crystal  space group  system  functional  remark  result  experiment
Ga3I3SeTe2Zn3  P31m  constrained to the Hg3Ga3Te2SeI3 lattice  HSE06+D3  -  theoretical electronic band gap 1.88 eV  -
LiSe3S5  P1  -  rVV10  -  D_calc 3.223 g/cm³; average nearest-neighbor distance ⟨dNN⟩ 2.095 Å; unit cell dimension a 5.325 Å; b-axis lattice constant 6.621 Å; cell length c 6.679 Å; average distance between each Se atom and its closest neighbour 2.083 Å  -
Mg2O8PbSnZn2  C2/m  -  SevenNet-l3i5 (machine-learned potential)  -  bulk modulus 125 GPa  -
Cd5MgS4Te2  P1  -  r2SCAN meta-GGA  -  theoretical smallest valence-to-conduction band gap at the same k-point 1.223 eV  -
As4BaCr2Cu2Sr  C222  -  r2SCAN meta-GGA  -  magnetic moment 0.60 μ_B/atom  -
Ge4Mg7Zn  P-43m  -  DFT-LDA  without LO-TO splitting  highest-frequency Γ mode without LO–TO splitting 341 cm-1  -
IrMgPtTi  F-43m  -  DFT-LDA  -  electronic density of states near the Fermi level (within about 0.2 eV) 0.708 states/eV per atom; avg. Fermi velocity vF 4.058 10⁵ m/s  -
Sb4V  C2/c  -  DFT (PBEsol)  -  electronic density of states near the Fermi level (within about 0.2 eV) 0.546 states/eV per atom; spin polarisation of the electronic states near the Fermi level -11.50 %; largest atomic spin magnetic moment 0.689 μ_B  -
AsCsZn  P4/nmm  -  HSE06 hybrid DFT  -  theoretical electronic band gap 0.49 eV  -
Mo5Ta2Ti  I4/mmm  -  DFT (PBEsol)  doubtful: the average over energy may be far from the value at the Fermi level itself, and can even change the other way  electronic density of states near the Fermi level (within about 0.2 eV) 0.743 states/eV per atom  -
L10 NiFe  P4/mmm  +1% biaxial strain in the (110) plane  DFT-LDA  -  atomic volume 10.6 Å^3/atom  unstrained NiFe (P4/mmm): volume = 11.49 Å³/atom (diffraction)
FeIn2Zr6  P-62m  -  SevenNet-l3i5 (machine-learned potential)  -  C44 29.33 GPa; VRH Poisson's ratio 0.382; polycrystalline P-wave velocity 4.446 km/s; transverse elastic wave velocity in the polycrystal 1.940 km/s; ΘD (elastic) 234.0 K  -
HfPt2Se5Te  Cm  -  optB88-vdW  -  theoretical smallest valence-to-conduction band gap at the same k-point 0.527 eV  -
antiperovskite Mg3NSb  -  constrained to the Mg3NBi lattice  HSE06 hybrid DFT  -  theoretical smallest valence-to-conduction band gap at the same k-point 1.554 eV  Mg3NSb (Pm-3m): smallest direct gap = 1.3 eV (film, 295 K, optical absorption onset)
MoN6W5  P3m1  -  r2SCAN meta-GGA  -  formation energy -0.15 eV per atom  -
alpha-Li2O  -  uniaxial strain ε = +3% along [001]  r2SCAN meta-GGA  -  theoretical smallest valence-to-conduction band gap at the same k-point 5.972 eV  -
NiO6Zn5  C2/m  +3% [100]/[010] shear strain  HSE06 hybrid DFT  -  magnetic moment 0.17 μ_B/atom  -
Mn6N  P-31m  +1.6% biaxial strain in the (0001) plane, other dimensions held  r2SCAN meta-GGA  without LO-TO splitting  highest-frequency Γ mode without LO–TO splitting 640 cm-1  -
AgBrCl3Na3  Pm-3m  -  AM05  -  formation energy -1.34 eV per atom  -
In4AlP3Sb2  Imm2  at 2 GPa  DFT (PBEsol)  -  atomic volume 26.8 Å^3/atom  -
As3In7P4  R3m  -  PET-OMAD-S (machine-learned potential)  -  atomic volume 26.6 Å^3/atom  -
Cd3HgSTe3  P3m1  -  SOGGA11  -  theoretical smallest valence-to-conduction band gap at the same k-point 0.696 eV  -
La3NOS2  C2/m  -  SevenNet-0 (machine-learned potential)  -  atomic volume 23.0 Å^3/atom  -
Co3GeLa2  R-3m  -  HSE06 hybrid DFT  -  lowest zone-centre optic mode frequency (negative when imaginary) 78.30 cm-1  -